First-principles data

PBE+D3(BJ) predicts that CuInGeSe4 in I-4 (+2% biaxial strain in the (001) plane) has an energy relative to the unstrained cell of 2.183 meV/atom and a mean in-plane stress, positive in tension of 0.701 GPa.
PET-OMAD-S (machine-learned potential) predicts that Sn$_2$Ge$_3$Si$_3$ in Cm, #8 has an energy of formation of 0.06 eV per atom.
DFT-PBE predicts that Ti3Co2Ni2Si5 in Pmm2 (+2% biaxial strain in the (001) plane) has a volume of 14.5 Å³ per atom.
DFT-PBEsol predicts that YScInN3 in I4mm has a mean electron mass of 0.27 electron masses.
DFT-PBE gives ZrTi$_3$Si$_4$ in Pm, #6 (-3% uniaxial strain parallel to [010]) a volume of 15.5 Å³ per atom.
DFT (r2SCAN) gives Li8PtO6 in R-3 (at 2.5 GPa) a mean electron mass of 3.11 electron masses.
HSE06+D3(BJ) gives CdZn2Te3 in P3m1 a calculated band gap of 1.61 eV.
DFT (LDA) predicts that WC-type tantalum monocarbide has a density of states within about 0.2 eV of the Fermi level of 0.780 states/eV per atom, a mean Fermi velocity of 3.859 10⁵ m/s and an energy relative to the rocksalt structure of 428.6 meV/atom.
DFT-PBEsol predicts that TmZrSb in I4/mmm, #139 (+2.4% uniaxial strain parallel to [110]) has a density of states within about 0.2 eV of the Fermi level of 3.734 states/eV per atom, a spin polarisation near the Fermi level of -74.50 %, a largest spin moment on one atom of 1.285 μB, an energy relative to the unstrained cell of 4.008 meV/atom and a uniaxial stress, positive in tension of 2.649 GPa.
DFT-PBEsol predicts that cubic barium dichloride (+1.5% uniaxial strain parallel to [001]) (remark: without LO-TO splitting) has a top optical phonon of 165 cm⁻¹.
DFT (r2SCAN) gives a sheet of GeSnS2Se2 an electron affinity of 5.62 eV.
DFT-PBEsol gives Hf$_3$SiSe$_8$ in C2/m, #12 a density of states within about 0.4 eV of the Fermi level of 0.236 states/eV per atom.
DFT (r2SCAN) gives BAl$_3$Sb$_4$ in Pmm2, #25 (at 4.5 GPa) a calculated band gap of 0.00 eV.
DFT (r2SCAN) predicts that monoclinic triiron tetraselenide (FM spin arrangement) has a density of states within about 0.4 eV of the Fermi level of 0.627 states/eV per atom, a spin polarisation near the Fermi level of 0.29 % and a largest spin moment on one atom of 2.553 μB. Experiment gives Fe3Se4 (C2/m) an ordered moment of 2.89 μB (for Fe, on one of the two iron sites, at 4.2 K, by neutron diffraction).
DFT (r2SCAN) predicts that carborundum (SiC) in P3m1, #156 has a density of states within about 0.2 eV of the Fermi level of 0.160 states/eV per atom.
PW91 gives metallic rhodium (Rh) a volume of 14.1 Å³ per atom. Experimentally, it has a volume of 13.75 Å³/atom (diffraction).
DFT (r2SCAN) predicts that PdSe2 in Pa-3 (+2.4% uniaxial strain along [001]) has a density of states within about 0.4 eV of the Fermi level of 0.539 states/eV per atom.
GFN1-xTB (tight binding) predicts that Ge5Si in Imm2 (-1% uniaxial strain along [100]) has a lowest optical phonon at the zone centre (negative if imaginary) of 65.04 cm⁻¹.
DFT-PBEsol predicts that Hf2Zr3O10 in C2/m (+4.5% shear strain between [001] and [010]) has a mean electron mass of 0.82 electron masses.
DFT (LDA) predicts that SbB$_3$N$_4$ in Imm2, #44 (remark: doubtful: it includes the strain energy of another functional's geometry) has an energy of formation of -0.28 eV per atom.
DFT (LDA) gives Cd$_3$Hg$_2$S$_2$Te$_3$ in Cm, #8 an energy of formation of -0.34 eV per atom.
DFT-PBE predicts that In$_5$AlAs$_6$ in Immm, #71 (cell parameters taken from In$_5$AlSb$_6$) has a density of states within about 0.4 eV of the Fermi level of 0.475 states/eV per atom.
DFT-PBE gives HfVSi$_2$ in Pmmm, #47 a bulk modulus of 138 GPa.
DFT-PBEsol predicts that MgCl2 in Pnnm has a volume of 21.3 Å³ per atom. In the lab, MgCl2 (P-3m1) shows a volume of 22.68 Å³/atom (diffraction).
PET-MAD-S 1.6 (machine-learned potential) gives NbP in I41md a volume of 16.0 Å³ per atom.
HSE06@PBE gives Rb$_2$PtS$_2$ in Immm, #71 (-3.6% uniaxial strain parallel to [100]) a calculated band gap of 2.37 eV.
PET-OMat-S (machine-learned potential) predicts that In$_6$AlP$_3$Sb$_4$ in R3m, #160 has a volume of 31.2 Å³ per atom.
DFT (LDA) predicts that trigonal tellurium ((0001) plane strained biaxially by +2%, remaining dimensions unchanged) (remark: doubtful: the gap is so narrow that the bands may be crossed or inverted) has a calculated smallest direct gap of 0.038 eV. Measurements on unstrained Te (P3121) find a band gap of 0.33 eV.
DFT-PBE gives Sr$_2$HfTiO$_6$ in P4/m, #83 a hole mass (harmonic mean over directions) of 1.251 m_e.
SevenNet-0 (machine-learned potential) predicts that Ta3Mo3N4 in P4mm (-0.5% uniaxial strain along [110]) has an energy relative to the unstrained cell of 0.337 meV/atom and a uniaxial stress, positive in tension of -1.848 GPa.
DFT-PBE gives ScSn2BiO6 in Imm2 (-4.5% biaxial strain in the (001) plane, other dimensions held) a mean electron mass of 0.71 electron masses.
DFT-PBE predicts that ThCr2Si2-type BaNi$_2$As$_2$ (-1.2% uniaxial strain parallel to [110]) has a density of states within about 0.2 eV of the Fermi level of 0.758 states/eV per atom.